Simulation summary

| crystal | symmetry | functional | result | expt. |
|---|---|---|---|---|
| Ba2CrMoO6 | I4/mmm | GW (G₀W₀@HSE06) | theoretical least direct gap 1.63 eV; theoretical band gap with spin-orbit coupling 1.61 eV; quasiparticle weight at valence top 0.77; quasiparticle weight at conduction bottom 0.78 | - |
| Ag1 B2 O6 P1 | C2/c | DFT-HSE06 | theoretical least direct gap 3.90 eV; theoretical band gap with spin-orbit coupling 3.78 eV | - |
| Hf1 O5 S1 | Pnma | DFT-HSE06 | theoretical least direct gap 5.93 eV; theoretical band gap with spin-orbit coupling 5.88 eV; theoretical least direct gap with spin-orbit coupling 5.88 eV | - |
| Au1 I4 Na1 O12 | P1 | DFT-HSE06 | theoretical least direct gap 3.63 eV; theoretical band gap with spin-orbit coupling 3.62 eV; theoretical least direct gap with spin-orbit coupling 3.66 eV | band gap = 2.6 eV |
| C<sub>30</sub>H<sub>22</sub>N<sub>2</sub> | P-1 | DFT-HSE06 | theoretical least direct gap 2.90 eV; theoretical band gap with spin-orbit coupling 2.84 eV | - |
| F7 In1 Mg1 Na2 | Pnma | DFT-HSE06 | theoretical least direct gap 7.42 eV; theoretical band gap with spin-orbit coupling 7.42 eV | - |
| La3O3S | R-3 | GW (G₀W₀@r2SCAN) | theoretical least direct gap 1.32 eV; quasiparticle weight at valence top 0.69; quasiparticle weight at conduction bottom 0.75; theoretical band gap with spin-orbit coupling 1.14 eV; theoretical least direct gap with spin-orbit coupling 1.33 eV | - |
| Br5 Li1 Pu1 Rb2 | Cmc2<sub>1</sub> | DFT-HSE06 | theoretical least direct gap 1.12 eV | - |
| stibivanite-2O (VSb<sub>2</sub>O<sub>5</sub>) | - | DFT-HSE06 | theoretical least direct gap 3.68 eV; theoretical band gap with spin-orbit coupling 3.61 eV | - |
| BaSeF6 | R-3m | DFT-HSE06 | theoretical least direct gap 5.56 eV; theoretical band gap with spin-orbit coupling 5.37 eV | - |
| Na2 Np1 O5 Rb1 | Immm | DFT-HSE06 | theoretical least direct gap 3.17 eV; theoretical band gap with spin-orbit coupling 2.60 eV; theoretical least direct gap with spin-orbit coupling 2.76 eV | - |
| Ag1 F6 Li2 Sc1 | R3 | DFT-r2SCAN | theoretical least direct gap 4.01 eV | - |